Calculated properties

Within PET-MAD-S 1.6 (machine-learned potential), C3 Nb1 Ta1 V2 (R3m, No. 160) is found to have an atomic volume of 11.1 Å3/atom.

Within SevenNet-0 (machine-learned potential), VRuCoSi3 (R3m) is found to have an atomic volume of 14.4 Å3/atom.

Within DFT-r2SCAN, Cs2 Pt1 S1 Te1 (Imm2, No. 44) is found to have an atomic volume of 34.0 Å3/atom.

Within DFT-PBEsol, Ca2 P1 Rh3 (R-3m, No. 166) is found to have an atomic volume of 16.3 Å3/atom.

Within SCAN, Cu1 In1 (P6/mmm, No. 191) is found to have an atomic volume of 18.1 Å3/atom.

W3MoS2Se6 (P3m1) (+0.75% biaxial strain in the (0001) plane) was studied in rVV10, where its atomic volume equals 20.9 Å3/atom.

ordered Cd0.75Zn0.25S (P-43m, No. 215) (at 6 GPa) was studied in SG4, where its atomic volume equals 21.5 Å3/atom.

Within HSE06+D3, bcc sulfur hexafluoride (at 8 GPa) is found to have an atomic volume of 10.8 Å3/atom. Experimentally, SF6 (C2/m) at ambient pressure has a volume of 12.64 Å³/atom (diffraction).

Within SevenNet-l3i5 (machine-learned potential), YScCu2Ge2 (P3m1) is found to have an atomic volume of 17.9 Å3/atom.

Within MACE-MPA-0+D3(BJ) (machine-learned potential), Ga1 In1 N4 Sc2 (P3m1, No. 156) is found to have an atomic volume of 13.8 Å3/atom.

Within MACE-MPA-0 (machine-learned potential), Al4 Fe6 Hf1 Mn1 (C2/m, No. 12) is found to have an atomic volume of 12.5 Å3/atom.

Br2 Cl4 In1 K2 Li1 (P1, No. 1) was studied in DFT-PBEsol, where its atomic volume equals 32.2 Å3/atom.

In1 Mg1 Pt2 (P4/mmm, No. 123) was studied in rev-vdW-DF2, where its atomic volume equals 16.6 Å3/atom.

Within PBEsol+D3(BJ), Ga4TeS3 (P3m1) is found to have an atomic volume of 22.4 Å3/atom.

Mo1 O8 Ti1 Y2 (I-4, No. 82) was studied in DFT-HSE06, where its atomic volume equals 12.1 Å3/atom.

Within OFR2, Mo1 Pt3 (Pmmn, No. 59) is found to have an atomic volume of 15.0 Å3/atom.

Within r2SCAN+D3(BJ), Hf2 S2 Se4 Sn1 (P3m1, No. 156) (-1% uniaxial strain along [11-20]) is found to have an atomic volume of 24.4 Å3/atom.

ordered HgS0.75Se0.25 (Pmn2_1, No. 31) was studied in DFT-r2SCAN, where its atomic volume equals 26.9 Å3/atom.

Within DFT-PBEsol, scandium niobate (C2/m, No. 12) is found to have an atomic volume of 13.6 Å3/atom.

Al2 Cu1 P1 Se2 (I-4m2, No. 119) was studied in DFT-r2SCAN, where its atomic volume equals 21.2 Å3/atom.

Ag1 Au3 Se1 Te1 (Cm, No. 8) was studied in rVV10, where its atomic volume equals 26.6 Å3/atom.

Co3 Ga1 Mg2 (R-3m, No. 166) (+1% biaxial strain in the (0001) plane) was studied in DFT-HSE06 (remark: doubtful), where its atomic volume equals 15.4 Å3/atom.

Mg1 Sn1 Ta2 (P4/mmm, No. 123) was studied in WC, where its atomic volume equals 18.7 Å3/atom.

Within optB88-vdW, Pt1 Se1 Te1 (P-3m1, No. 164) is found to have an atomic volume of 24.1 Å3/atom.

Within DFT (LDA), As1 K1 Zn1 (P6_3/mmc, No. 194) is found to have an atomic volume of 24.4 Å3/atom. Measurements on As1 K1 Zn1 (P63/mmc) find a volume of 26.43 Å³/atom (diffraction).

scheelite-type ScVO4 (I41/a) was studied in PET-OMat-S (machine-learned potential), where its atomic volume equals 10.8 Å3/atom. Experimentally, ScVO4 (I41/amd) has a volume of 11.72 Å³/atom (diffraction).

gallium(II) sulfide (R-3m, No. 166) was studied in HSE06+D3, where its atomic volume equals 22.1 Å3/atom. Measurements on GaS (P63/mmc) find a volume of 21.57 Å³/atom (diffraction).

Within BEEF-vdW, Ba1 Cu1 Sn3 (I4mm, No. 107) (-1% biaxial strain in the (100) plane) is found to have an atomic volume of 28.1 Å3/atom.

Au1 Ca2 Pd1 (Fm-3m, No. 225) (+0.5% biaxial strain in the (110) plane) was studied in MS2, where its atomic volume equals 22.8 Å3/atom.

Mg2 O4 Zr1 (C2/m, No. 12) was studied in DFT-HSE06, where its atomic volume equals 12.9 Å3/atom.

Within OFR2, Cd1 Pd1 Rh1 Zn1 (F-43m, No. 216) is found to have an atomic volume of 14.9 Å3/atom.

Al1 Co4 Ga1 Sn2 (Pmmm, No. 47) was studied in PET-OMat-S (machine-learned potential), where its atomic volume equals 13.8 Å3/atom.